Simulation summary

| formula | space group | theory | remark | result | measured |
|---|---|---|---|---|---|
| hexagonal TaCu5 | P6322 | PET-MAD-S 1.6 (machine-learned potential) | without LO-TO splitting | ω_max(Γ) 235 cm^-1 | - |
| SiO2 | C2/c | DFT (PBEsol) | - | mean atomic volume 15 Å³ per atom | volume 17.22 Å³/atom (diffraction) |